Crystal  Space group  System  lab value  Method  Cell volume per atom [Å3/atom]
Mo2As2O  R-3m, rhombohedral  +3% uniaxial strain along [0001]  -  DFT (PBEsol)  20.1
MgZnO2  P-3m1, trigonal  +2.4% uniaxial strain along [11-20]  -  rigid-ion Morse (force field)  9.4
A15 Nb3Sb  -  -0.8% biaxial strain in the (001) plane  unstrained Nb3Sb (Pm-3n): volume = 18.24 Å³/atom (diffraction)  DFT (PBEsol)  17.7
YCd4SbO4  P4/mmm  -  -  DFT (r2SCAN)  17.9
Ba2Sn2O5Te  I422  at 2 GPa  -  DFT (PBEsol)  17.3
Ti  I4/mmm, tetragonal  -  Ti (P63/mmc): volume = 17.66 Å³/atom (diffraction)  DFT (PBEsol)  16.5
NiAl  P-6m2, hexagonal  -  NiAl (Pm-3m): volume = 11.96 Å³/atom (diffraction)  PET-OMat-S (machine-learned potential)  12.5
Au3Cu3Sb2  Pmm2, orthorhombic  -  -  DFT (PBE)  18.5
InGa2SbBi2  P3m1  +1.5% biaxial strain in the (0001) plane  -  vdW-DF-cx  34.5
Ti3CN2  P-3m1, trigonal  +0.8% biaxial strain in the (0001) plane  -  DFT (PBE)  9.9
Ba2BiTaO6  I4/m, tetragonal  -  -  SevenNet-l3i5 (machine-learned potential)  16.2
BaCa2PbSe  P4/mmm, tetragonal  -  -  WC  36.6
SrGdBi3  Pnna, orthorhombic  -  -  PBE+U  33.8
NaCl-type CsBr  -  -  -  DFT (PBEsol)  46.7
body-centered cubic Au  -  -  Au (Fm-3m): volume = 16.88 Å³/atom (293 K, diffraction)  DFT (PBE)  18.0
Mg3ZnSe4  Cmmm  -  -  DFT (PBE)  20.5
MgZnSSe  P3m1  +1.6% uniaxial strain along [0001]  -  DFT (PBEsol)  22.7
wurtzstannite Ag2ZnSnS4  -  -  -  DFT (r2SCAN)  23.0
CaMg2Sb2  P-3m1, trigonal  +2.4% uniaxial strain along [1-100]  unstrained CaMg2Sb2 (P-3m1): volume = 28.51 Å³/atom (diffraction)  MACE-MPA-0+D3(BJ) (machine-learned potential)  27.8
GaInAsSb  R3m, rhombohedral  -  -  DFT (PBE)  29.8
wurtzite GaAs  P63mc  -  GaAs (F-43m): volume = 22.59 Å³/atom (diffraction)  DFT (r2SCAN)  22.8
GaN  P-6m2  -  GaN (P63mc): volume = 11.52 Å³/atom (diffraction)  DFT (PBE)  10.3
β-CuCl  -  -3% uniaxial strain along [11-20]  unstrained CuCl (P63mc): volume = 21.25 Å³/atom (diffraction)  SevenNet-l3i5+D3(BJ) (machine-learned potential)  18.7
InSe  I4/mcm, tetragonal  -  -  DFT (PBE)  28.9
InSbSeTe2  R3m  -  -  PBE+D3(BJ)  29.1
ZnSnO3  R32, rhombohedral  -  -  SevenNet-0 (machine-learned potential)  11.9
Fe2OS  C2/m, monoclinic  -  -  DFT (PBE)  12.3
Sr3ZrTi2O9  P4/mmm, tetragonal  -  -  MACE-MPA-0 (machine-learned potential)  13.2
LaBiFe2O6  R3  -  -  DFT (PBE)  12.6
Mg2ZnCdO4  P-4m2, tetragonal  +2% uniaxial strain along [110]  -  RPBE  13.8
Zr2TiS6  P-3m1, trigonal  -  -  DFT (PBE)  18.6
TiGe  P6_3/mmc, hexagonal  started as P63/mmc  -  PET-OMAD-S (machine-learned potential)  20.9